DFT (PBE) gives HgZnSSe (R3m) an a of 4.147 Å, a lattice constant c of 20.32 Å, a ρ of 6.206 g/cc and a mean nearest-neighbour distance of 2.447 Å.
LAK predicts that a freestanding sheet of MoTe2 (molybdenum ditelluride) has an ionisation energy of 4.92 eV.
DFT (PBEsol) predicts that SnSi3C2Ge2 (#25) (+2.4% biaxial strain in the (100) plane) has a DOS near E_F (about ±0.2 eV) of 0.232 states/eV per atom, a strain energy E_s of 11.36 meV/atom and an avg. in-plane stress (+ = tension) of 4.538 GPa.
DFT (PBE) gives wurtzite magnesium telluride (at 6 GPa) an a of 4.408 Å, a lattice constant c of 7.167 Å, a ρ of 4.182 g/cc, a mean nearest-neighbour distance of 2.694 Å, a smallest first-neighbour distance of tellurium of 2.694 Å and a longest Te–X distance (X = first-shell neighbor) of 2.700 Å. Experiment gives MgTe (wurtzite, P63mc) at ambient pressure a = 4.529 Å and a density of 3.85 g/cm³.
MACE-MPA-0 (machine-learned potential) gives MgCdZn2O4 (#8) (-2% biaxial strain in the (001) plane) a volume of 13.2 Å3/atom.
DFT (r2SCAN) predicts that Ru3SiGe4 (P3m1) (-1.5% biaxial strain in the (0001) plane) has a volume of 17.4 Å3/atom.
DFT (PBE) predicts that SrSnPb2 (#123) (at 1.5 GPa) (remark: doubtful) has a DOS near E_F (about ±0.2 eV) of 0.396 states/eV per atom and a Fermi-surface average of v_F of 4.734 10⁵ m/s.
DFT (PBEsol) predicts that Li4MoCrO8 (#38) (-0.8% uniaxial strain along [010]) has an orientationally averaged effective hole mass (harmonic average) of 2.699 m_e, a strain energy E_s of 0.257 meV/atom and a uniaxial stress σ (positive in tension) of -0.603 GPa.
PBE0 predicts that InGa3As4 (P-4m2) (on the lattice of InGa3P4) has a theoretical minimum direct band gap of 2.502 eV. In the lab, In0.25Ga0.75As (alloy, F-43m) shows a band gap of 1.18 eV (film, strained on GaAs, optical measurement).
DFT (PBE) predicts that Ga5NAs4 (R3m) has a DOS near E_F (about ±0.2 eV) of 0.081 states/eV per atom.
hybrid DFT (HSE06) predicts that PbGeSi14 (#111) has a theoretical minimum direct band gap of 0.595 eV.
PET-OMat-S (machine-learned potential) gives Pt3CoNi8 (Pmmm) an E_f of -0.07 eV per atom.
revPBE+D3(BJ) predicts that Rb3Ca2Cl7 (#139) has an E_f of -2.40 eV per atom.
MACE-MPA-0 (machine-learned potential) predicts that a freestanding sheet of ScSbSTe2 has a lowest Γ-point phonon frequency excluding acoustic modes (imaginary reported as negative) of 60.49 cm^-1.
PET-MAD-S 1.6 (machine-learned potential) predicts that cubic barium zirconate (at 5 GPa) (remark: without LO-TO splitting) has a highest phonon wavenumber at q = 0 (without LO–TO splitting) of 523 cm^-1. As measured, BaZrO3 (cubic perovskite, Pm-3m) at ambient pressure has a highest zone-centre phonon of 520 cm⁻¹ (ceramic, IR spectroscopy).
vdW-DF gives beta-tin Si (I41/amd) a volume of 16.4 Å3/atom. Measurements on Si (Fd-3m) find a volume of 20.02 Å³/atom (diffraction).
DFT (PBEsol) gives CeHf3Si4 (#6) (-0.5% uniaxial strain along [100]) a strain energy E_s of 0.317 meV/atom and a uniaxial stress σ (positive in tension) of -1.104 GPa.
DFT (PBEsol) predicts that a sheet of WS2 (+2% uniaxial strain in its plane, at right angles to a shortest lattice vector) (remark: without LO-TO splitting) has a highest phonon wavenumber at q = 0 (without LO–TO splitting) of 434 cm^-1.
PET-OMat-S (machine-learned potential) predicts that orthorhombic platinum silicide (+2% biaxial strain in the (100) plane) has a volume of 15.6 Å3/atom. Experiment gives unstrained PtSi (Pnma) a volume of 14.79 Å³/atom (diffraction).
DFT (LDA) predicts that β-indium(III) selenide (#166) has a volume of 24.0 Å3/atom. Experimentally, In2Se3 (R-3m) has a volume of 27.85 Å³/atom (diffraction).
hybrid DFT (HSE06) predicts that Bi3SbTe6 (#6) (+1.2% uniaxial strain along [100]) has a theoretical band gap of 0.66 eV.
HSE06+D3(BJ)-ATM gives delafossite ScCuO2 (R-3m) (+2.25% shear strain between [11-20] and [1-100]) a theoretical minimum direct band gap of 3.637 eV. As measured, unstrained ScCuO2 (3-layer polytype, R-3m) has an optical gap of 3.88 eV (powder, UV-vis absorption spectra).
TPSS predicts that Cs2Sr8Si3S5 (Fmm2) (remark: doubtful) has a DOS near E_F (about ±0.4 eV) of 0.454 states/eV per atom.
EAM (force field) gives TiMo (#221) a polycrystalline longitudinal sound velocity of 6.327 km s⁻¹, a S-wave velocity of the polycrystalline material of 3.425 km s⁻¹ and a Debye temperature from elastic wave velocities of 448.1 K.